Simulation summary

r2SCAN predicts that Tb₂Ni₆CdAl₈Si (Cmmm) (remark: 4f levels left out) has a computed energy gap of 0.00 eV.
r2SCAN gives MnP-type PtGe (Pnma) a formation energy per atom of -0.48 eV/atom. In the lab, it shows a formation enthalpy of -91 kJ/mol (by direct synthesis calorimetry).
r2SCAN predicts that a Hg₅CdS₆(100) slab (C2) has a specific surface energy of 0.23 J/m^2.
r2SCAN+rVV10 predicts that a SnS₂(111) slab (Fd3̄m) has an IP of 6.01 eV. In experiments on SnS2 (P-3m1), the ionisation energy is 6.44 eV (single crystal, 300 K, slight surface contamination, possible band bending, XPS).
HSE06 with spin-orbit coupling where it matters, at 300 K gives ScAlCO (P63mc) a conduction-band DOS effective mass from HSE06 of 1.85 mₑ.
HSE06 predicts that Cu₄MgNb₂Te₈ (I4̄m2) has a computed Eg^dir of 1.50 eV.
r2SCAN predicts that ScCu₃Al₂ (P3̄m1) has a net magnetic moment μ of 0.00 μB per atom.
r2SCAN gives SrGe₄O₉ (P321) a MFP below which phonons contribute 50% of κ_lat at 300 K (r²SCAN, BTE) of 4.3 nm and a Γ_4ph/Γ_total of heat-carrying phonons at 300 K (r2SCAN, BTE) of 11.8 %.